Calculated properties

compound; symmetry; case; theory; remark; result; experiment
Y3Cr5O12; Ia-3d; -; r2SCAN; without LO-TO splitting; maximum zone-center phonon frequency (no LO-TO splitting) 727 1/cm; -
Sr3GeO5; P-43m; -; MACE-MPA-0 (machine-learned potential); -; E_f -2.67 eV/atom; -
Zr₂TlN; P6₃/mmc; -; SevenNet-0 (machine-learned potential); -; "elastic stiffness coefficient c44 27.42 GPa; polycrystalline Poisson's ratio ν (Hill average) 0.382; polycrystalline longitudinal sound velocity 4.194 km s⁻¹; v_t (polycrystal) 1.832 km s⁻¹; θ_D from the mean sound velocity 234.6 K"; -
Ag₈InSn₂; C2/m; -; r2SCAN; -; density of states within about 0.4 eV of the Fermi energy 0.291 states/eV per atom; -
NiO; I4/mmm; ↑↑ spin arrangement; r2SCAN+rVV10; -; calculated band gap 0.71 eV; NiO (Fm-3m): band gap 3.55 eV (dip-coated, fired at 400 C)
Cu₂ZnSiSe₂Te₂; C2; -; PBEsol; -; "unit-cell edge length a 12.67 angstrom; b-axis lattice constant 5.731 angstrom; lattice parameter c 5.712 angstrom; density 5.645 g/cm^3; mean distance to the closest neighbouring atom 2.415 angstrom; lattice parameter β (conventional cell) 116.0 deg"; -
L10 NiFe; P4/mmm; +0.75% uniaxial strain along [110]; LDA (VWN); -; net magnetic moment μ 1.55 μ_B/atom; unstrained NiFe (alloy, Fm-3m): saturation moment per atom 1.64 μB (magnetic induction)
Nb₅Ru; P4/mmm; biaxial ε_∥ = -2%, (001) plane; r2SCAN; -; V/N 16.8 Å³ per atom; -
SnO₂; I4̄2d; -; BEEF-vdW; -; calculated min. direct gap 2.220 eV; SnO2 (P42/mnm): band gap 3.5 eV (approximate)
C₄H₃N₃; Pc; under 6 GPa pressure; HSE06+D3(BJ); without LO-TO splitting; maximum zone-center phonon frequency (no LO-TO splitting) 3332 1/cm; -
PbHOBr; P6₃mc; -; MACE-MPA-0 (machine-learned potential); -; V/N 21.1 Å³ per atom; -
high quartz (SiO₂); -; -1.6% uniaxial deformation along [0001]; PBEsol; -; electron effective mass 0.53 m_0; SiO2 (amorphous): electron mass 0.5 m_e (film, tunnelling effective mass, thermally grown thin oxide, Fowler-Nordheim tunnelling)
Cs₃SO₄H; P4̄3m; keeping the Cs₃SO₄F lattice; r2SCAN; -; B_0 25 GPa; -
AgCd₂GaO₄; Aem2; -; MACE-MPA-0 (machine-learned potential); -; V/N 15.6 Å³ per atom; -
Y₃ZrO; Pm3̄m; -; r2SCAN; -; "density of states within about 0.2 eV of the Fermi energy 1.220 states/eV per atom; polycrystalline shear modulus in the Voigt-Reuss-Hill approximation 30.46 GPa; Hill-averaged Young's modulus 80.70 GPa; elastic stiffness coefficient c11 92.86 GPa; elastic stiffness coefficient c12 68.68 GPa; elastic stiffness coefficient c44 55.50 GPa"; -
VCdBr₄; C2/m; moments aligned ↑↑↓; r2SCAN+D3(BJ); -; "highest spin magnetic moment among all atomic sites 2.559 μB; ΔE vs. the state converged from a ferromagnetic initial guess -1.198 meV per V atom"; -